Task: estimate the hybrid DFT (HSE06) result for ScBiSe (scandium bismuth selenide) [P4/nmm, #129].
Answer: average DOS within approximately ±0.4 eV of the Fermi level 0.389 states/eV per atom

Task: estimate the DFT (PBEsol) result for HfZr2RuN4 (hafnium zirconium ruthenium nitride) [P-6m2, #187] (remark: without LO-TO splitting).
Answer: highest Γ-point phonon frequency 648 cm-1

Q: What does r2SCAN+D4 give for RbMgTlF4 (rubidium magnesium thallium fluoride) [I4mm, #107] (+1.2% equibiaxial strain in (001))?
A: The atomic volume is 16.4 A^3/atom.

Q: What does DFT (r2SCAN) give for Na7NbO6 (sodium niobium oxide) [R3, #146]?
A: The formation energy per atom is -1.89 eV per atom.

Task: estimate the DFT (r2SCAN) result for MgAg2TiSe4 [I-4] (+1.5% shear strain between [110] and [001]).
Answer: frequency of the lowest Γ-point optical mode (negative values denote imaginary frequencies) 27.05 cm-1

Q: What does DFT (PBEsol) give for HgCdC4N4Se2S2 [C2, #5]?
A: The atomic volume is 22.5 A^3/atom.

Q: What does r2SCAN+D4 give for CsCl-type KH [Pm-3m, #221] (+2.4% equibiaxial strain in (001))?
A: The atomic volume is 19.7 A^3/atom.
In the lab, unstrained KH (Fm-3m) shows a volume of 23.15 Å³/atom (diffraction).

Task: estimate the r2SCAN+D3(BJ)-ATM+SOC result for YAg2Zn2 intermetallic [I4/mmm, #139] (-1.2% equibiaxial strain in (110)).
Answer: average DOS within approximately ±0.2 eV of the Fermi level 0.495 states/eV per atom

Task: estimate the hybrid DFT (HSE06) result for CsY2TlS4 (cesium yttrium thallium sulfide) [P-6m2, #187] (constrained to the CsY2TlSe4 lattice) (remark: without LO-TO splitting).
Answer: highest Γ-point phonon frequency 283 cm-1

Task: estimate the AM05+SOC result for LaRhAs [I41md].
Answer: average DOS within approximately ±0.2 eV of the Fermi level 0.571 states/eV per atom

Q: What does r2SCAN50 give for TaMnIrAl intermetallic [F-43m, #216] (uniaxial [111] strain of +0.75%)?
A: The atomic volume is 13.9 A^3/atom.

Task: estimate the DFT (PBEsol) result for Mg3PCl3 [Pm].
Answer: static dielectric constant κ 6.1

Task: estimate the PET-MAD-S 1.6 (machine-learned potential) result for Ga4InP4Sb [R3m, #160] (under +4.5% shear between [11-20] and [1-100]) (remark: without LO-TO splitting).
Answer: highest Γ-point phonon frequency 381 cm-1

Task: estimate the DFT (r2SCAN) result for OsPdAs [F-43m].
Answer: average DOS within approximately ±0.2 eV of the Fermi level 0.404 states/eV per atom and avg. Fermi velocity vF 7.673 10⁵ m/s

Task: estimate the HISS+SOC result for InGa3AsSb3 [Cm] (at 1.5 GPa).
Answer: atomic volume 22.5 A^3/atom

Task: estimate the PET-OMat-S (machine-learned potential) result for Sn2GePb5 [Pm, #6] (+3% equibiaxial strain in (001)).
Answer: atomic volume 40.7 A^3/atom

Q: What does rVV10 give for LaPtI (lanthanum platinum iodide) [P-3m1, #164] (+0.75% equibiaxial strain in (0001)) (remark: without LO-TO splitting)?
A: The highest Γ-point phonon frequency is 159 cm-1.

Task: estimate the DFT-LDA result for gamma-TiCu [P4/nmm] (+3% biaxial strain in the (110) plane).
Answer: atomic volume 13.8 A^3/atom
Experiment gives unstrained TiCu (P4/nmm) a volume of 14.22 Å³/atom (diffraction).

Q: What does optB88-vdW give for Nb6RuSn [Pm-3]?
A: The formation energy per atom is -0.13 eV per atom.

Task: estimate the SevenNet-0 (machine-learned potential) result for Al2Ga3P2Sb3 [R3m, #160].
Answer: elastic stiffness constant C44 14.30 GPa, Poisson's ratio νH in the Hill approximation 0.338, empirical Vickers hardness estimate 2.905 GPa, longitudinal wave velocity of the polycrystalline aggregate 4.198 km/s, isotropic aggregate VS 2.075 km/s and Debye temperature from elastic constants 235.1 K

Task: estimate the DFT (PBEsol) result for RbMgP (rubidium magnesium phosphide) [P4/nmm, #129].
Answer: elastic stiffness constant C13 15.94 GPa, elastic stiffness constant C33 35.60 GPa, elastic stiffness constant C44 13.80 GPa, Poisson's ratio νH in the Hill approximation 0.217, longitudinal wave velocity of the polycrystalline aggregate 4.271 km/s and isotropic aggregate VS 2.567 km/s

Q: What does DFT (PBEsol) give for SrPdBr6 [R-3]?
A: The elastic stiffness constant C33 is 41.31 GPa, the elastic stiffness constant C44 is 10.45 GPa, the Poisson's ratio νH in the Hill approximation is 0.366, the longitudinal wave velocity of the polycrystalline aggregate is 2.781 km/s, the isotropic aggregate VS is 1.278 km/s and the Debye temperature from elastic constants is 139.2 K.

Q: What does DFT-LDA give for BeCd2Se3 [Cc]?
A: The effective mass of electrons is 0.12 m0.

Task: estimate the DD-r2SCANH result for TlCdBiCl6 (thallium cadmium bismuth chloride) [P312, #149].
Answer: theoretical minimum direct energy gap 5.690 eV

Q: What does HSE12+SOC give for Mo2CSi [Pmm2, #25]?
A: The average DOS within approximately ±0.2 eV of the Fermi level is 0.311 states/eV per atom and the avg. Fermi velocity vF is 5.305 10⁵ m/s.

Q: What does DFT (PBEsol) give for YWN3 [R3c] (-2% uniaxial strain along [11-20])?
A: The frequency of the lowest Γ-point optical mode (negative values denote imaginary frequencies) is 102.3 cm-1, the mean electronic dielectric constant ε∞ is 13.13 and the static refractive index n(0) averaged over directions is 3.623.

Q: What does SCAN+rVV10 give for Ni2In-type CaH2 (starting from the Cmcm structure)?
A: The formation energy per atom is -0.64 eV per atom.
Experiment gives CaH2 (orthorhombic, Pnma) a formation enthalpy of -181.5 kJ/mol.

Q: What does SCAN give for TlSe-type GaInSe2 (remark: doubtful: it includes the strain energy of another functional's geometry)?
A: The formation energy per atom is -0.53 eV per atom.

Task: estimate the BEEF-vdW result for BaRhSnGe2 (barium rhodium tin germanide) [I4mm, #107].
Answer: theoretical energy gap 0.00 eV

Task: estimate the rVV10 result for MoRe2S5Te [P3m1, #156].
Answer: net magnetization 0.05 Bohr magnetons per atom

Q: What does DFT (r2SCAN) give for In2SnBi2 intermetallic [C2/m, #12] (+1% biaxial (100) strain at constant perpendicular cell length) (remark: without LO-TO splitting)?
A: The highest Γ-point phonon frequency is 108 cm-1.

Q: What does AM05 give for Co2PtNiAlSi [I212121] (-1.5% biaxial strain in the (100) plane)?
A: The average DOS within approximately ±0.4 eV of the Fermi level is 0.990 states/eV per atom.